* L12 UAl$_{3}$: MS-PBEl (remark: not the ground state) net moment 0.6 μB per atom
* RbLiRhF$_{6}$ (P312): r2SCAN+rVV10 net moment 0.1 μB per atom
* CoNiCu$_{2}$ (P3m1), (11$\bar{2}$0)-oriented surface, 6.2-Å-thick slab: HSE06 hybrid DFT net moment 0.7 μB per atom
* Cu$_{8}$Sb, thin (110)-oriented layer, approximately 11 Å thick, with Mn on the outermost Cu sites: r2SCAN meta-GGA net moment 1.4 μB per atom
* FeCoPt$_{4}$Ni$_{2}$ (I4/mmm), (1 0 0)-oriented surface, 5.7-Å-thick slab: r2SCAN meta-GGA net moment 1.1 μB per atom
* Co$_{3}$Ru$_{3}$Ge$_{2}$Si (P$\bar{6}$2m): PBEsol+SOC net moment 0.6 μB per atom
* NbFeP (Pnma), (0 1 0)-oriented surface, 7.1-Å-thick slab: r2SCAN meta-GGA net moment 0.6 μB per atom
* CeHg (Pm$\bar{3}$m): r2SCAN+SOC net moment 0.7 μB per atom
* U$_{2}$Ni$_{2}$Sn (P4/mbm), (1 0 0)-oriented surface, 10.0-Å-thick slab: DFT-LDA net moment 0.3 μB per atom
* Heusler TaCo$_{2}$Al: DFT (PBEsol) net moment 0.5 μB per atom [measured: saturation moment per atom = 0.375 μB]
* BaMnFeAs$_{2}$ (I$\bar{4}$m2), (1 0 0)-oriented surface, 5.9-Å-thick slab: DFT (PBEsol) net moment 0.9 μB per atom
* CrNi$_{5}$ (P$\bar{6}$2m), (10$\bar{1}$0)-oriented surface, 7.4-Å-thick slab: DFT (PBEsol) net moment 0.2 μB per atom
* PuNiC2 (Amm2), (010) surface, 9.0 Å film: DFT (PBEsol) net moment 1.4 μB per atom
* Gd$_{2}$Ge$_{2}$O$_{7}$ (C2/m), (1 1 0)-oriented surface, 11.1-Å-thick slab: r2SCAN meta-GGA net moment 1.3 μB per atom
* Mn$_{2}$CoZn (F$\bar{4}$3m), (1 1 0)-oriented surface, 4.0-Å-thick slab: AM05 net moment 2.2 μB per atom
* Mg$_{13}$Mn (C2/m), (1 1 0)-oriented surface, 14.2-Å-thick slab: r2SCAN meta-GGA (remark: not the ground state) net moment 0.2 μB per atom
* Mn$_{3}$Si$_{4}$ (I4/mmm), (1 0 1)-oriented surface, 8.5-Å-thick slab: r2SCAN+rVV10 net moment 0.7 μB per atom
* FeCoGa (I4mm), (1 0 0)-oriented surface, 4.3-Å-thick slab: DFT (PBEsol) net moment 1.3 μB per atom
* FeGaAl (I4mm), (1 1 0)-oriented surface, 10.7-Å-thick slab: rSCAN net moment 0.6 μB per atom
* CoAg3Cu2 (P3m1), (11-20) surface, 4.1 Å film: BEEF-vdW net moment 0.3 μB per atom
* NiF$_{3}$ (R$\bar{3}$), (11$\bar{2}$0)-oriented surface, 4.8-Å-thick slab: HISS net moment 0.2 μB per atom
* Er2Zr2O7 (C2/m): TASK net moment 0.5 μB per atom
* FeAs, thin (001)-oriented layer, approximately 9 Å thick, with Sb on the outermost As sites: r2SCAN meta-GGA net moment 1.0 μB per atom
* PtCu$_{2}$Ni$_{4}$ (P$\bar{1}$): N12 net moment 0.3 μB per atom